Simulation summary

Within PBEsol, MgScSe2 [R-3m] is found to have a DOS within ~0.2 eV of EF of 0.521 states/eV per atom, a Fermi velocity averaged over the Fermi surface of 3.882 10⁵ m/s, a modulus of rigidity (Hill average) of 44.16 GPa, a Young's modulus (Voigt–Reuss–Hill average) of 110.5 GPa, a stiffness matrix element C11 of 132.2 GPa and a stiffness matrix element C12 of 41.35 GPa. Within GFN1-xTB (tight binding), Ge3C [R-3m] is found to have a DOS within ~0.2 eV of EF of 0.085 states/eV per atom. NbO [Pm-3m] (-0.5% strain applied along the [111] axis) was studied in MS2, where its DOS within ~0.2 eV of EF equals 0.355 states/eV per atom, its strain energy Es equals 0.348 meV per atom and its σ_uniaxial (tensile > 0) equals -1.527 GPa. PdTa2 [P4/nmm] (under an applied pressure of 2 GPa) was studied in optB86b-vdW, where its DOS within ~0.2 eV of EF equals 0.806 states/eV per atom. Within r²SCAN, Pt2LaMgP2 [P-3m1] is found to have a DOS within ~0.2 eV of EF of 0.225 states/eV per atom, a modulus of rigidity (Hill average) of 32.04 GPa, a Young's modulus (Voigt–Reuss–Hill average) of 87.91 GPa, a stiffness matrix element C11 of 236.7 GPa, a stiffness matrix element C12 of 136.8 GPa and a stiffness matrix element C13 of 60.57 GPa. ordered ScSb0.2P0.8 [Immm] was studied in AM05, where its DOS within ~0.2 eV of EF equals 0.173 states/eV per atom. InVO2 [R-3m] (+4.5% shear strain between [0001] and [1-100]) was studied in HSE06, where its DOS within ~0.2 eV of EF equals 0.034 states/eV per atom, its spin polarization P close to the Fermi level equals -23.80 %, its maximum atom-resolved spin moment equals 1.667 μ_B, its strain energy Es equals 3.528 meV per atom and its shearing stress equals 1.886 GPa. Within HISS, Ru5Ge [P2/m] is found to have a DOS within ~0.2 eV of EF of 0.665 states/eV per atom. TiWTa2 [F-43m] was studied in r²SCAN, where its DOS within ~0.2 eV of EF equals 1.363 states/eV per atom, its Fermi velocity averaged over the Fermi surface equals 4.879 10⁵ m/s, its modulus of rigidity (Hill average) equals 57.94 GPa, its Young's modulus (Voigt–Reuss–Hill average) equals 158.7 GPa, its stiffness matrix element C11 equals 266.4 GPa and its stiffness matrix element C12 equals 170.0 GPa. TaCo2Ni [P4/mmm] (on the lattice of TaRh2Ni) was studied in PBEsol, where its DOS within ~0.2 eV of EF equals 0.635 states/eV per atom, its Fermi velocity averaged over the Fermi surface equals 2.142 10⁵ m/s, its spin polarization P close to the Fermi level equals -78.89 % and its maximum atom-resolved spin moment equals 0.509 μ_B. Cr3Si [Fm-3m] was studied in PBEsol, where its DOS within ~0.2 eV of EF equals 0.844 states/eV per atom, its Fermi velocity averaged over the Fermi surface equals 2.956 10⁵ m/s, its spin polarization P close to the Fermi level equals -2.39 %, its modulus of rigidity (Hill average) equals 92.58 GPa, its Young's modulus (Voigt–Reuss–Hill average) equals 245.3 GPa and its stiffness matrix element C11 equals 300.3 GPa. When Cr3Si (Pm-3n) is measured, the shear modulus is 137 GPa and the Young's modulus is 351 GPa. Within PBEsol, GaCo2Ta [Fm-3m] (ε_biax = -1.2% in the (001) plane) is found to have a DOS within ~0.2 eV of EF of 0.492 states/eV per atom, a Fermi velocity averaged over the Fermi surface of 2.708 10⁵ m/s, a spin polarization P close to the Fermi level of 4.55 %, a maximum atom-resolved spin moment of 0.962 μ_B, a strain energy Es of 3.143 meV per atom and an avg. in-plane stress (+ = tension) of -2.670 GPa. Pd2RuMg [P4/mmm] was studied in MS1, where its DOS within ~0.2 eV of EF equals 1.047 states/eV per atom and its Fermi velocity averaged over the Fermi surface equals 3.156 10⁵ m/s. Within HSE06, Ru3P2 [P-3m1] is found to have a DOS within ~0.2 eV of EF of 0.326 states/eV per atom, a modulus of rigidity (Hill average) of 110.8 GPa, a Young's modulus (Voigt–Reuss–Hill average) of 290.9 GPa, a stiffness matrix element C11 of 417.9 GPa, a stiffness matrix element C12 of 242.0 GPa and a stiffness matrix element C13 of 175.4 GPa. AlB3P2As2 [P3m1] (+1% biaxial strain in the (0001) plane) was studied in LDA, where its DOS within ~0.2 eV of EF equals 0.152 states/eV per atom, its strain energy Es equals 1.629 meV per atom and its avg. in-plane stress (+ = tension) equals 2.435 GPa. Cu2Nb [P6/mmm] was studied in r²SCAN, where its DOS within ~0.2 eV of EF equals 0.298 states/eV per atom, its Fermi velocity averaged over the Fermi surface equals 5.330 10⁵ m/s, its Drude plasma energy ħω_p averaged over directions equals 4.838 eV, its ab-plane unscreened plasma frequency equals 2.589 eV, its Drude plasma energy ħω_p along the c axis equals 7.537 eV and its directionally averaged resistivity–mean free path product equals 16.06 10⁻¹⁶ Ω m². Within WC, InLa2Ge [P4/mmm] is found to have a DOS within ~0.2 eV of EF of 0.734 states/eV per atom and a Fermi velocity averaged over the Fermi surface of 3.381 10⁵ m/s. IrNi5 [Cmmm] (-2.25% biaxial strain in the (010) plane) was studied in r2SCAN+rVV10, where its DOS within ~0.2 eV of EF equals 1.109 states/eV per atom, its spin polarization P close to the Fermi level equals -67.48 % and its maximum atom-resolved spin moment equals 0.847 μ_B. Within r²SCAN, CuAuCo [P3m1] is found to have a DOS within ~0.2 eV of EF of 0.670 states/eV per atom, a Fermi velocity averaged over the Fermi surface of 4.435 10⁵ m/s, a spin polarization P close to the Fermi level of -59.64 % and a maximum atom-resolved spin moment of 2.058 μ_B. Within PBEsol, CrBa2TeO6 [Fm-3m] is found to have a DOS within ~0.2 eV of EF of 0.563 states/eV per atom and a maximum atom-resolved spin moment of 1.812 μ_B. Ga3La2Ca [P4/mmm] (uniaxial ε_[001] = +2.4%, ε⊥ = 0) was studied in PBEsol, where its DOS within ~0.2 eV of EF equals 0.814 states/eV per atom, its strain energy Es equals 3.228 meV per atom and its σ_uniaxial (tensile > 0) equals 1.625 GPa. ordered Ba0.5Ca0.5N2 [C2] (ε_biax = -3% in the (001) plane) was studied in MS-PBEl, where its DOS within ~0.2 eV of EF equals 0.472 states/eV per atom. Within mBEEF, Al3NiRu2 [P-3m1] (under an applied pressure of 5 GPa) is found to have a DOS within ~0.2 eV of EF of 0.212 states/eV per atom. Al2CuNiPt2 [R3m] (+2.25% shear deformation between [1-100] and [11-20]) was studied in PBEsol, where its DOS within ~0.2 eV of EF equals 0.518 states/eV per atom, its strain energy Es equals 0.052 meV per atom and its shearing stress equals 0.038 GPa. AlRuMg [Pmmm] was studied in r2SCAN+SOC, where its DOS within ~0.2 eV of EF equals 0.344 states/eV per atom, its maximum atom-resolved spin moment equals 0.349 μ_B and its maximum on-site orbital magnetic moment (absolute value) equals 0.023 μ_B. ordered Sn0.125Si0.375Ge0.5 [R3m] was studied in BLYP, where its DOS within ~0.2 eV of EF equals 0.052 states/eV per atom. NiPtW [P4/nmm] was studied in PBEsol, where its DOS within ~0.2 eV of EF equals 1.170 states/eV per atom, its spin polarization P close to the Fermi level equals -46.04 %, its modulus of rigidity (Hill average) equals 101.5 GPa, its Young's modulus (Voigt–Reuss–Hill average) equals 270.2 GPa, its stiffness matrix element C11 equals 478.9 GPa and its stiffness matrix element C12 equals 122.1 GPa. Nb5Mo3 [Cmmm] was studied in r2SCAN+SOC, where its DOS within ~0.2 eV of EF equals 0.813 states/eV per atom. Sr2Cd4AlInSi2 [C2] (on the lattice of Sr2Zn4AlInSi2) was studied in r²SCAN, where its DOS within ~0.2 eV of EF equals 0.207 states/eV per atom. D019 YAl3 [P63/mmc] was studied in rVV10 (remark: doubtful), where its DOS within ~0.2 eV of EF equals 0.316 states/eV per atom. Within TM, In4NAs3 [P3m1] (at 3 GPa) is found to have a DOS within ~0.2 eV of EF of 0.093 states/eV per atom. NbCoGa2 [P4/mmm] was studied in HISS, where its DOS within ~0.2 eV of EF equals 0.333 states/eV per atom, its spin polarization P close to the Fermi level equals -46.81 % and its maximum atom-resolved spin moment equals 1.464 μ_B.